[r²SCAN] BaRu2P2 (I4/mmm): bulk modulus = 98 GPa
[HSE06+D3] nadorite (PbSbO2Cl): volume = 18.1 Å³ per atom; vs expt.: volume 18.69 Å³/atom (diffraction)
[r²SCAN] ZnTiN2 (Pmc21): shear modulus = 61 GPa, Young's modulus = 164 GPa
[r²SCAN] fluorite-type BiO2: computed band gap = 0.00 eV; vs expt.: BiO2 (C2/c): band gap 2.0 eV (powder)
[GGA-PBE] Pd5Ga3 (Pbam): formation energy = -0.62 eV per atom
[r²SCAN] CePtSn (P-62m): density = 10.81 g/cm³, energy above competing phases = -87 meV/atom, cohesive energy = 5.42 eV/atom, states at Fermi level = 0.32 per eV per atom
[r2SCAN+rVV10] LaCuCl4 (I41/a): volume = 23.8 Å³ per atom
[AFQMC on cohesion (with the RPA's size correction)] LiCdBO3 (P-1): cohesive energy by AFQMC = 5.01 eV per atom, share of the cohesive energy that comes from correlation = 31 %